First-principles data

- orthorhombic CdInAlO4 [Imma, orthorhombic]: HSE06@PBE calculated band gap 2.83 eV
- rhombohedral ordered GaTe0.5Se0.5 [R3m, rhombohedral], sheet, 1L nanosheet: HSE06@PBE calculated band gap 1.92 eV [measured: GaTe0.5Se0.5 (alloy, monoclinic, C2/m): band gap 1.8 eV (nanostructure, photoluminescence)]
- CdZn2S2Se [I-4m2], (100) surface, 7.9 Å film: HSE06@PBE calculated band gap 2.81 eV
- beta-silicon nitride(0001) surface [P63/m, hexagonal], 7.3-Å-thick slab: hybrid DFT (HSE06) calculated band gap 3.18 eV [measured: bulk Si3N4 (amorphous): band gap 5.0 eV (approximate value)]